Simulation summary

gallium(III) nitride; MACE-MPA-0 (machine-learned potential); C44: 83.61 GPa; Poisson's ratio νH in the Hill approximation: 0.230; empirically predicted hardness HV: 15.41 GPa; aggregate compressional wave velocity VP: 6.994 km s⁻¹; isotropic aggregate VS: 4.140 km s⁻¹; elastic-constant Debye temperature TD: 601.8 K; vs experiment: C44 105 GPa (single crystal, 300 K), Poisson's ratio 0.255 (isotropic average of measured elastic constants), Vickers hardness 12 GPa (wurtzite, single crystal, 2 N load, average, as-grown, Vickers indentation), longitudinal speed of sound 7.8 km/s (from the single-crystal elastic constants), transverse speed of sound 4.44 km/s (from the single-crystal elastic constants), Debye temperature 600 K (298 K)
Ga6NP3Sb2 (No. 156); MACE-MPA-0 (machine-learned potential); C44: 25.96 GPa; Poisson's ratio νH in the Hill approximation: 0.358; empirically predicted hardness HV: 2.974 GPa; aggregate compressional wave velocity VP: 4.281 km s⁻¹; isotropic aggregate VS: 2.013 km s⁻¹; elastic-constant Debye temperature TD: 241.2 K
ordered ScIn0.5Ga0.5O3 (No. 164); SevenNet-l3i5 (machine-learned potential); C44: 58.21 GPa
Hf3Si3N8 (No. 146); PET-OMat-S (machine-learned potential); C44: 85.45 GPa; Poisson's ratio νH in the Hill approximation: 0.292; aggregate compressional wave velocity VP: 6.032 km s⁻¹; isotropic aggregate VS: 3.268 km s⁻¹; elastic-constant Debye temperature TD: 476.2 K
ordered Mg0.5Hg0.5Se (No. 115), at the lattice parameters of CdHgSe2; CHGNet 0.3.0 (machine-learned potential); C44: 4.86 GPa; Poisson's ratio νH in the Hill approximation: 0.436; aggregate compressional wave velocity VP: 2.819 km s⁻¹; isotropic aggregate VS: 0.946 km s⁻¹; elastic-constant Debye temperature TD: 102.8 K
In3GaAs2Sb2 (R3m); PET-OMat-S (machine-learned potential); C44: 19.90 GPa
HfW5N6 (hafnium tungsten nitride) (No. 162); MACE-MPA-0 (machine-learned potential); C44: 194.6 GPa
ordered LiTa0.5Nb0.5O3 (No. 83); MACE-MPA-0 (machine-learned potential); C44: 65.66 GPa